Simulation summary

ordered AgIn₀.₅Ga₀.₅TeSe (C2) / DD-RSH-CAM with spin-orbit coupling / calculated band gap: 1.28 eV
Ag₂BeSnSe₄ (I-4), temperature: 100, grain: 2 / r2SCAN+rVV10 / lattice thermal conductivity in its best direction at 100 K by the Boltzmann equation in r2SCAN: 2.93 W/(m K) / mean lattice thermal conductivity with one isotope of each element at 100 K by the Boltzmann equation in r2SCAN: 2.75 W/(m K) / share of the heat-carrying phonons' scattering that is by four-phonon collisions at 100 K by the Boltzmann equation in r2SCAN: 19.0 % / free path beyond which half of the heat is carried at 100 K by the Boltzmann equation in r2SCAN: 56.6 nm / lattice thermal conductivity along a at 100 K by the Boltzmann equation in r2SCAN: 2.93 W/(m K) / lattice thermal conductivity along b at 100 K by the Boltzmann equation in r2SCAN: 2.93 W/(m K)
ZnAlBS4 (I-4), (103) surface / r²SCAN / surface energy: 0.55 J/m²
KAs (P2₁2₁2₁) / strained cells' stresses (r2SCAN) / longitudinal modulus, as AMSET was given it: 30 GPa
hexagonal Sb2Te (P-3m1) / r2SCAN+rVV10 / volume: 31.8 Å³ per atom
NaAcS₂ (I4₁/amd) / HSE06 / volume: 27.9 Å³ per atom
Mg2GeO4 (Cmc21) / r2SCAN0 (remark: without LO-TO splitting) / highest zone-center phonon frequency: 793 cm⁻¹ [lab value: Mg2GeO4 (Fd-3m): highest zone-centre phonon = 777 cm⁻¹ (powder, Raman)]
Sr₃MoN₄ (C2/c) / r²SCAN / net magnetic moment: 0.00 μB per atom
Ho2Sn2O7 (Fd-3m), (211) surface / r²SCAN (remark: may be polar) / surface energy: 1.99 J/m²
D03 Ta₃W / r²SCAN / formation energy: -0.04 eV per atom
Zr₂NTe (R3m) / r²SCAN / shear modulus: 76 GPa / Young's modulus: 193 GPa
Ba(IO₃)₂ (barium iodate) (C2/c) / r2SCANh / calculated band gap: 4.96 eV